Simulation summary

At the r²SCAN level, ordered K0.5Rb0.5BiS2 in C2, no. 5 shows a calculated minimum vertical band gap of 2.076 eV.

At the RS-DDH level, Cu2 Se3 Si1 in Cc, no. 9 shows a calculated minimum vertical band gap of 1.249 eV.

According to HSE06+D3, Br1 Cl2 In1 in P1, no. 1 has a calculated minimum vertical band gap of 4.500 eV.

According to DD-RSH-CAM, delafossite copper aluminum oxide in R-3m, no. 166 (-3% biaxial strain parallel to (11-20)) has a calculated minimum vertical band gap of 5.028 eV.

At the HSE06 level, Br5 Rb2 S1 Ta1 in I4mm, no. 107 shows a calculated minimum vertical band gap of 2.881 eV.

At the DD-r2SCANH level, the silver yttrium oxide AgYO2 in P63/mmc, no. 194 shows a calculated minimum vertical band gap of 3.893 eV.

At the MS2 level, CaAl2S4 in P-42m shows a calculated minimum vertical band gap of 3.389 eV. Experimentally, CaAl2S4 (Fddd) has a band gap of 4.83 eV (single crystal, 13 K, optical absorption).

At the mBEEF level, the yttrium scandium oxide YScO4 in Cm, no. 8 (at 3 gigapascals) shows a calculated minimum vertical band gap of 4.222 eV.

According to HSE06, B1 Ga2 P3 in P3m1, no. 156 (under uniaxial strain of +1.2% in the [0001] direction) has a calculated minimum vertical band gap of 1.761 eV.

At the HSEsol level, Al1 Br5 H2 in P1, no. 1 shows a calculated minimum vertical band gap of 5.532 eV.

At the HSE06 level, ordered Mg0.4Cd0.6S0.4Se0.6 in R3m, no. 160 (lattice fixed to that of Mg2Zn3S2Se3) shows a calculated minimum vertical band gap of 2.335 eV.

According to r2SCAN+rVV10, Li2TaBiO6 in R3 has a calculated minimum vertical band gap of 2.336 eV.

According to r²SCAN, ordered Cd0.5Hg0.5Te0.5Se0.5 in Cm, no. 8 (lattice fixed to that of MgHgTeSe) has a calculated minimum vertical band gap of 0.240 eV.

According to HSE06, the indium aluminum antimonide In5AlSb6 in R3, no. 146 has a calculated minimum vertical band gap of 0.573 eV.

According to RS-DDH, the cesium titanium selenide Cs2TiSe3 in Cmcm, no. 63 (+2% biaxial strain parallel to (010)) has a calculated minimum vertical band gap of 2.503 eV.

At the LDA level, Al1 In2 P2 Sb1 in P3m1, no. 156 (lattice fixed to that of In2AlP2As) shows a calculated minimum vertical band gap of 0.396 eV.

According to HSE06, Ca1 Cl1 Cs1 S1 in R3m, no. 160 (lattice fixed to that of CaTlSCl) has a calculated minimum vertical band gap of 4.325 eV.

At the DD-RSH-CAM+SOC level, bismuthinite (Bi2S3) in Pnma (-0.8% uniaxial strain along [001]) shows a calculated minimum vertical band gap of 1.450 eV. As measured, Bi2S3 (Pnma) has a smallest direct gap of 1.7 eV (electrodeposited film).

At the HSE06 level, Ba1 S1 Se3 Sr5 Te2 in Cm, no. 8 (under uniaxial strain of -2.4% in the [100] direction) shows a calculated minimum vertical band gap of 2.727 eV, an E_strained − E_unstrained of 4.912 meV/atom and a uniaxial stress σ (positive in tension) of -2.019 GPa.

According to DD-RSH-CAM, CO2 in Pa-3 (at 2 GPa) has a calculated minimum vertical band gap of 12.49 eV.

According to HSE06, AlBN2 in P-4m2 (at 7.5 GPa) has a calculated minimum vertical band gap of 4.429 eV.

At the PBEsol level, CaCd2ZnS4 in R3m shows a calculated minimum vertical band gap of 1.328 eV.

At the HSE06 level, Al4P3N in R3m shows a calculated minimum vertical band gap of 1.219 eV and a hole effective mass (harmonic mean over directions) of 0.390 m₀.

According to r2SCANh, the potassium cadmium antimonide KCdSb in P63/mmc, no. 194 has a calculated minimum vertical band gap of 0.938 eV.

According to HSE06, Ge2 N4 Sn1 in Imma, no. 74 (+0.5% biaxial strain parallel to (010)) has a calculated minimum vertical band gap of 2.009 eV.

At the HLE17 level, ordered Cd0.4Zn0.6S0.2Se0.8 in R3m, no. 160 shows a calculated minimum vertical band gap of 1.740 eV.

At the LDA level, CsYS2 in R3m shows a calculated minimum vertical band gap of 2.568 eV.

At the HSE06 level, the lead mercury telluride PbHg4Te5 in Imm2, no. 44 shows a calculated minimum vertical band gap of 1.154 eV.

At the evGW0@PBEsol level, Ba2 Ca1 O6 Se1 in Fm-3m, no. 225 shows a calculated minimum vertical band gap of 5.110 eV.

At the HSE06 level, In2Ga5AlAs8 in P3m1 (on the lattice of In2Ga5AlP8) shows a calculated minimum vertical band gap of 1.064 eV.

At the HSE06 level, Mg1 Si1 Te4 Tl2 in I-42m, no. 121 (under uniaxial strain of +3% in the [100] direction) shows a calculated minimum vertical band gap of 1.211 eV, an E_strained − E_unstrained of 2.036 meV/atom and a uniaxial stress σ (positive in tension) of 0.649 GPa.

According to PBEsol, the cesium calcium indium chloride CsCa2InCl6 in R3, no. 146 has a calculated minimum vertical band gap of 3.895 eV.